## Cu2 O2 Sr1 [No. 141], ε = +1.6% along [110], all other strain components zero
DFT-PBEsol results
static εr: 15.5

## As3 Be1 Ge2 Mg1 P1 [No. 1]
DFT-PBEsol results
remark: doubtful
static εr: 14.6

## Ca1 Li2 O4 Ti1 [No. 121]
DFT-PBEsol results
static εr: 11.1

## beryllium telluride (BeTe) [No. 216], sheared by +6.75% between the [110] and [001] axes
DFT-r2SCAN results
static εr: 8.3

## sodium trisulfide (Na2S3) [No. 43]
DFT-PBEsol results
static εr: 7.4

## Be1 P4 Si1 Sn1 Zn1 [No. 82], cell parameters taken from BeCdSnSiP4
DFT-PBEsol results
static εr: 13.3

## KAuICl [R3m]
DFT-PBEsol results
static εr: 4.1

## Lu5 O9 Y1 [No. 156]
DFT-PBEsol results
static εr: 20.4

## Na2Ga2OSe3 [C2]
DFT-r2SCAN results
static εr: 10.0

## NaKAuP [Ama2]
DFT-r2SCAN results
remark: doubtful
static εr: 18.5

## Al1 In1 S4 Zn1 [No. 82], (100)-plane biaxial strain: -1.5%
DFT-PBEsol results
static εr: 9.0

## La1 O6 Ta1 Zr1 [No. 163]
DFT-r2SCAN results
static εr: 25.9

## Cd2 Mg1 S5 Zn2 [No. 44]
DFT-r2SCAN results
static εr: 8.4

## F6 Li1 V1 [No. 12], +1.2% uniaxial deformation along [001]
r2SCAN+D3(BJ) results
static εr: 7.2

## Ba3 S2 Se1 [No. 164]
DFT-PBEsol results
static εr: 14.4

## Mg3 O8 Ta2 [No. 166]
DFT-PBEsol results
static εr: 8.1

## ordered Sc0.5In0.5N [No. 141]
DFT-PBEsol results
static εr: 46.0

## Cs1 H6 In1 Ru1 [No. 149]
r2SCAN+D3(BJ)-ATM results
static εr: 11.6

## Cu1 In1 O1 S1 [No. 12]
r2SCAN+D3(BJ) results
remark: doubtful
static εr: 10.0

## bismuth indate (BiInO3) [No. 148]
DFT-r2SCAN results
static εr: 28.6
experiment: BiInO3 (Pnma): static permittivity = 45 (film, impedance analyser)

## Al2 As3 Ga2 P1 [No. 42], (001)-plane biaxial strain: +0.75%
r2SCAN+D4 results
static εr: 11.4

## Al2 S1 Se3 Zn1 [No. 8]
DFT-r2SCAN results
static εr: 8.3

## RbInBr3 [Imm2]
DFT-PBEsol results
static εr: 6.0

## Rb4NaH5 [R-3m]
DFT-PBEsol results
static εr: 14.0

## As1 Na1 Se3 [No. 12]
DFT-PBEsol results
remark: doubtful
static εr: 39.2

## BeCa2O3 [Imm2]
DFT-PBEsol results
remark: doubtful: two programs disagree under PBEsol
static εr: 95.1

## ordered CdSe0.25Te0.75 [No. 121]
DFT-PBEsol results
remark: doubtful
static εr: 12.1

## Ag1 O2 Y1 [No. 194]
DFT-r2SCAN results
static εr: 9.9

## Hg1 O8 W2 Zn3 [No. 1], +2.4% uniaxial deformation along [001]
DFT-r2SCAN results
static εr: 18.3

## β-Y2Si2O7 [C2/m]
DFT-PBEsol results
static εr: 9.2

## Mg1 S3 Te1 Zn3 [No. 38]
DFT-r2SCAN results
static εr: 8.7

## wurtzite CdS [P63mc], +2% uniaxial strain along [0001]
AM05 results
remark: doubtful
static εr: 9.7
experiment: unstrained CdS (P63mc): static permittivity = 9.3